rubidium gold iodide (RbAuI3) (space group I4/mmm) by r2SCAN+rVV10 -> formation energy -0.75 eV atom⁻¹
sodium technetium oxide (NaTcO3) (space group Pnma) by r2SCAN -> magnitude of the spin polarization at the Fermi level 0.0 %
radium lanthanum osmium oxide (Ra2LaOsO6) (space group Pc) by r2SCAN -> total magnetic moment per atom 0.00 μ_B/atom
LuFe2Ge2 (space group P4/nmm) by r2SCAN -> formation energy -0.28 eV atom⁻¹
palladium platinum rhodium oxide (PdPt2RhO6) (space group Cmmm) by r2SCAN -> maximum atomic magnetic moment μ_max 0.68 μB, μ_0M 0.00 T, E(lowest non-FM order) − E(FM) -14 meV per magnetic atom
iron chromium niobium oxide (FeCrNb2O8) (space group P2) by r2SCAN+U -> maximum atomic magnetic moment μ_max 3.98 μB, μ_0M 0.00 T, E(lowest non-FM order) − E(FM) -10 meV per magnetic atom
yttrium copper oxide (YCu2O4) (space group I41/a), double counting: fixed, kelvin: 600 by PBEsol+DMFT at 600 K with a fixed double counting, paramagnetic -> DMFT bandgap E_g in the PM phase 0.0 eV, mass enhancement m*/m from DFT+DMFT 2.1, DMFT-calculated electronic heat capacity coefficient per f.u. 18.6 mJ/(mol K²), largest long-time local moment (z component, paramagnetic DMFT) 0.3 μB, maximum root-mean-square z component of the instantaneous local moment in DMFT 0.86 μB
manganese technetium oxide (MnTcO3) (space group R3c) by HSE06 -> total magnetic moment per atom 0.00 μ_B/atom
PtGaAl intermetallic (space group R-3m) by r2SCAN -> atomic volume 17.2 A^3/atom
KBH4 (space group P42/nmc) by HSE06 -> calculated direct band gap 7.41 eV
ruthenium rhodium silicide (RuRhSi) (space group Pnma) by r2SCAN -> atomic volume 13.0 A^3/atom
lithium tin vanadium oxide (Li2SnV3O8) (space group Cc) by r2SCAN+U (remark: the magnetic order is undecided) -> total magnetic moment per atom 0.36 μ_B/atom
cesium potassium nickel oxide (Cs2K2NiO4) (space group Pmmn) by r2SCAN -> atomic volume 21.9 A^3/atom
D022 VNi3 by r2SCAN -> bulk elastic modulus 241 GPa
PtGeS (space group Pmn21) by r2SCAN -> formation energy -0.65 eV atom⁻¹
potassium arsenide (K3As) (space group R3m) by HSE06 -> atomic volume 44.4 A^3/atom [experimental value: K3As (P63/mmc): volume 36.99 Å³/atom (diffraction)]
tungsten rhenium boride (W2Re4B3) (space group Pbcn) by r2SCAN -> atomic volume 12.5 A^3/atom
lithium copper germanide (LiCu2Ge) (space group Fm-3m) by r2SCAN -> bulk elastic modulus 103 GPa
Li2GeO3 (space group Pnma), ion: Li, by: vacancy by the learned potential PET-MAD (on structures that it relaxed and DFT didn't) -> vacancy-mediated Li migration barrier (MLIP) 0.20 eV, activation energy for lithium migration in all three dimensions by the vacancy mechanism, from a machine-learned interatomic potential 1.02 eV
sodium strontium mercury phosphide (Na2SrHgP2) (space group Pmc21) by r2SCAN+rVV10 -> crystal density 4.77 g cm⁻³, signed distance to the hull of all other phases (positive above) 11 meV per atom, cohesive energy (E_coh) 2.70 eV atom⁻¹
Fe3CrO6 (space group C2) by r2SCAN+U -> calculated direct band gap 1.61 eV
thallium calcium telluride (Tl2CaTe2) (space group R-3m) by r2SCAN+rVV10 -> total magnetic moment per atom 0.00 μ_B/atom
cesium thorium tantalum nitride (CsThTa2N5) (space group P4/mmm) by r2SCAN -> total magnetic moment per atom 0.00 μ_B/atom
Li2Be(CO3)2 (space group R3) by r2SCAN -> atomic volume 9.7 A^3/atom